Simulation summary

crystal  symmetry  functional  volume [Å³ per atom]  experiment
hexagonal BI$_3$  P6$_3$/mmc  r²SCAN+rVV10  51.0  BI3 (P63/m): volume 38.48 Å³/atom (diffraction)
monoclinic Li$_3$BiS$_3$  P2$_1$/m  r²SCAN+rVV10  19.8  -